Computed values

K₃AsTe₃ (P2₁3, #198) by r2SCAN+rVV10 -> mean specific surface energy of the Wulff polyhedron 0.27 J/m², surface area fraction of the dominant form on the equilibrium crystal shape 43 %, flatness of the Wulff polyhedron 1, elongation of the equilibrium morphology 1, sphericity of the Wulff shape 0.95, energy of formation of a 5 nm nanocrystal -0.787 eV atom⁻¹
TaN (P63/mmc) by r2SCAN -> heat of formation -1.3 eV atom⁻¹ [lab value: TaN (phase not stated): formation enthalpy = -58.2 kcal/mol (298 K)]
Cr₉Si₂O₁₅(CH₃)₂(BO₃) (P1̄, #2) by r2SCAN+U+rVV10 -> volume 10 Å^3/atom
Y₂BiScO₆ (R3̄, #148) by r2SCAN -> heat of formation -3.1 eV atom⁻¹
Al2TiO5 (C2/c) by r2SCAN -> volume 9 Å^3/atom
Li₃Cu₄O₈ (P1̄, #2), (100) surface plane by r2SCAN -> surface formation energy 0.4 J/m²
Co₄NbTe₄ (I4/m, #87) by r2SCAN -> net spin moment 0.0 Bohr magnetons per atom
V₂CrB₆ (P6/mmm, #191) by revTPSS -> volume 8 Å^3/atom
zinc-blende MgTe by HSE06 -> calculated minimum direct band gap 3.27 eV [lab value: band gap = 3.5 eV (quoted in the Experimental column of Table 1)]
Zr₂Re₃Os (R3̄, #148), (011̄2) surface plane by r2SCAN -> surface formation energy 2.9 J/m²
Li₂MgSiTe₃Se (Pc, #7) by r2SCAN -> shear elastic modulus 12 GPa, elastic modulus (E) 32 GPa
Sc₄V₆C₉ (C2/m, #12), (102̄) surface plane by r2SCAN -> surface formation energy 1.6 J/m²
monoclinic LaTaO₄ by r2SCAN -> heat of formation -3.5 eV atom⁻¹
NbMoO₄ (I4₁md, #109) by r2SCAN -> heat of formation -2.4 eV atom⁻¹
Cr₄Ge₂O₉Cl₂ (P321, #150) by r2SCAN+U+rVV10 -> largest local moment 2.41 Bohr magnetons, μ_0M_s 0.00 T, ferromagnetic stabilization energy relative to the lowest competing magnetic order -83 meV per magnetic atom
Sr₄Bi₂O (I4/mmm, #139) by SCAN -> heat of formation -1.6 eV atom⁻¹
Sr₂Hf₆N₉ (P3̄1m, #162) by r2SCAN -> bulk modulus B 172 GPa
orthorhombic PtSi (Pnma), (011) surface by the study of adsorption in HSE06+D4 (starting from r2SCAN's structures) -> hydrogen adsorption energy E_ads at the HSE06-D4 level -0.93 eV, CO adsorption energy (HSE06+D4) -0.77 eV, E_ads(H) − E_ads(CO) (HSE06+D4) -0.16 eV
Cr₃MnFe₄Al₈Si₈H (P1, #1), no spin by r2SCAN -> volume 12 Å^3/atom
Ta10NbPd (P4/mmm) by r2SCAN -> heat of formation -0.1 eV atom⁻¹
AlGeSe (R3̄m, #166), (0001) surface plane, against: TiO2 by band alignment (HSE06, as a correction to r2SCAN+rVV10) -> HSE06 conduction band minimum of the most stable surface referenced to the rutile TiO₂ CBM 1.58 eV, HSE06 hole injection barrier from rutile TiO₂ -3.59 eV, lowest energy barrier for charge injection from rutile-phase TiO₂ with the HSE06 hybrid functional -3.59 eV
Li₂CdSiS₄ (C2, #5) by r2SCAN -> theoretical density 2.79 g cm⁻³, energy above the convex hull of competing phases 41 meV per atom, cohesion energy 3.68 eV atom⁻¹ [lab value: Li2CdSiS4 (orthorhombic, Pmn21): density = 2.88 g/cm³ (X-ray density)]
Ti20SbS36 (P-3m1) by r2SCAN -> mean specific surface energy of the Wulff polyhedron 0.19 J/m², surface area fraction of the dominant form on the equilibrium crystal shape 65 %, flatness of the Wulff polyhedron 4.48, elongation of the equilibrium morphology 1, sphericity of the Wulff shape 0.61, energy of formation of a 5 nm nanocrystal -1.458 eV atom⁻¹
TiPd₈ (I4/mmm, #139), (110) surface plane by r2SCAN -> surface formation energy 1.6 J/m²